First-principles data

Crystal	Space group	System	Theory	Cell volume per atom [Å³ per atom]	experiment
BaAlSiN3	No. 4	-	r²SCAN+rVV10	12.6	-
BeZn3Se2Te2	No. 25	-	hybrid DFT (HSE06)	24.3	-
LaY2Tl3Se6	C2/m	-	DFT (PBEsol)	28.8	-
Cd2ScPd2 intermetallic	No. 12	-	DFT (PBEsol)	17.4	-
GaBP2	No. 26	-	PBEsol+D3(BJ)	15.0	-
iron phosphide (FeP)	No. 109	-	DFT (PBEsol)	11.5	FeP (Pna21): volume = 11.65 Å³/atom (diffraction)
zinc oxide (ZnO)	No. 160	uniaxial strain ∥ [0001]: +4.5%	DFT (r2SCAN)	12.1	unstrained ZnO (P63mc): volume = 11.90 Å³/atom (298 K, diffraction)
barium magnesium oxide (BaMg2O3)	No. 71	at 2 GPa	DFT (PBEsol)	12.9	-
ruthenium palladium silicide (RuPdSi)	No. 216	-	DFT (PBEsol)	14.6	-
LaHgS2	Pmma	-	N12	24.5	-
iron gallium germanide (FeGaGe)	No. 129	-	HISS	13.8	-
CsAsF4	No. 5	-	SevenNet-l3i5+D3(BJ) (machine-learned potential)	21.4	CsAsF4 (P21): volume = 21.10 Å³/atom (diffraction)